Calculated properties

cesium hexafluoroaurate (R-3, No. 148); r2SCAN+rVV10+SOC (remark: doubtful: this method may have relaxed the cell to another structure than the given one); reciprocal of the direction-averaged inverse hole effective mass 6.745 m_e
GaBAs2 (P-4m2); MACE-MPA-0 (machine-learned potential); G_Hill 40.05 GPa; VRH-averaged elastic modulus E 102.9 GPa; second-order elastic constant C11 138.0 GPa; second-order elastic constant C12 27.45 GPa; second-order elastic constant C13 62.65 GPa; second-order elastic constant C33 144.0 GPa
germanium carbide (P63/mmc, No. 194), -1.2% uniaxial strain along [0001]; DFT (LDA); strain energy 0.645 meV atom⁻¹; axial stress under uniaxial loading (tensile positive) -0.392 GPa
gamma-tellurium dioxide; DFT-HSE06; electron band mass 0.71 m_e
Hf2GaC (R3m); DFT-HSE06; ΔHf -0.8 eV/atom
LuGa2Al2 intermetallic (I4/mmm, No. 139), -1% biaxial strain in the (001) plane; DFT-HSE06 (remark: doubtful); D(E) averaged from about 0.2 eV below to about 0.2 eV above EF 0.273 states/eV per atom
cadmium platinum gallium germanide (Cd3PtGa3Ge2) (P-62m, No. 189), at 6 GPa; DFT-HSE06 (remark: doubtful); D(E) averaged from about 0.2 eV below to about 0.2 eV above EF 0.248 states/eV per atom
C7H8Cl2O4 (C2, No. 5), at 8 GPa; r2SCAN+D3(BJ)-ATM; volume 9 Å3/atom [expt.: C7H8Cl2O4 (C2) at ambient pressure: volume = 11.42 Å³/atom (100 K, diffraction)]
Pd3RuGe2Si2 (P4mm, No. 99), +1.5% biaxial strain in the (001) plane, other dimensions held; MACE-MPA-0 (machine-learned potential); strain energy 5.586 meV atom⁻¹; average in-plane normal stress (+ tensile, − compressive) 3.852 GPa
B2 NbRu (Pm-3m); DFT-PBEsol; D(E) averaged from about 0.2 eV below to about 0.2 eV above EF 1.595 states/eV per atom; mean Fermi speed 3.281 10⁵ m/s
ordered GeSe0.5Te0.5 (P21/m, No. 11); DFT (LDA) (remark: doubtful: the gap is so narrow that the bands may be inverted); electron band mass 0.20 m_e
epsilon1-copper germanide (Pmmn, No. 59), -2% uniaxial strain along [100]; DFT-PBEsol; theoretical band gap Eg 0.0 eV
Mn2Co5Si (Pbam); MACE-MPA-0 (machine-learned potential); ΔHf -0.2 eV/atom
Li3Zn intermetallic (Fm-3m, No. 225); PET-OMat-S (machine-learned potential); volume 16 Å3/atom
barium silver phosphide (Ba4AgP) (P2/m, No. 10); DFT (LDA); D(E) averaged from about 0.2 eV below to about 0.2 eV above EF 0.816 states/eV per atom
lutetium titanium niobium oxide (Lu2TiNbO7) (Cm, No. 8); MACE-MPA-0 (machine-learned potential); volume 15 Å3/atom
zirconium selenide (Zr5Se4) (I4/m, No. 87); TM; ΔHf -1.2 eV/atom
ruthenium cobalt nickel silicide (RuCoNi2Si8) (R-3m, No. 166), at 6 GPa; DFT-HSE06; volume 13 Å3/atom
Cd2Ge2Sb3P (C2); PET-MAD-S 1.6 (machine-learned potential); ΔHf 0.0 eV/atom
CeAgCd intermetallic (P-62m, No. 189), on the lattice of CeCuCd; DFT-HSE06; theoretical band gap Eg 0.0 eV
C5FeO5 (C2/c, No. 15); r2SCAN+D3(BJ); volume 15 Å3/atom [expt.: volume = 16.01 Å³/atom (diffraction)]
Co3CuAl2 intermetallic (P3m1, No. 156), at 1.5 GPa; v2-sregTM; D(E) averaged from about 0.2 eV below to about 0.2 eV above EF 0.645 states/eV per atom; spin polarization around the Fermi energy -35.96 %; max. atomic spin moment ms 1.468 μ_B
In2Na2S3Te (C2, No. 5); DFT-PBEsol; ΔHf -0.8 eV/atom
strontium copper ruthenium oxide (Sr3CuRuO6) (C2/c, No. 15); SOGGA; D(E) averaged from about 0.4 eV below to about 0.4 eV above EF 0.398 states/eV per atom; spin polarization around the Fermi energy -20.01 %; max. atomic spin moment ms 1.462 μ_B